TiZrO4 in I41/a
functional: DFT-LDA
remark: doubtful: it includes the strain energy of another functional's geometry
ΔEf: -3.6 eV/atom
observed: TiZrO4 (alloy, Pbcn): formation enthalpy -2024 kJ/mol, or -3.496 eV/atom (298.15 K, oxide-melt solution calorimetry)

In3La in #221
functional: GGA-PBEsol
K0: 59 GPa

NiAs-type CrTe in P63/mmc, -2.4% biaxial strain in the (11-20) plane
functional: DFT-LDA
density of states within about 0.2 eV of the Fermi energy: 0.720 states/eV per atom
spin polarization ratio near the Fermi energy: 38.12 %
max. atomic spin moment ms: 3.553 μB
ΔE vs. the undeformed cell: 7.694 meV atom⁻¹
average in-plane normal stress (+ tensile, − compressive): -2.406 GPa
observed: unstrained CrTe (NiAs type, P63/mmc): ordered moment 2.45 μB (for Cr)

HgCd2SeTe2 in #119
functional: WC
ΔEf: -0.3 eV/atom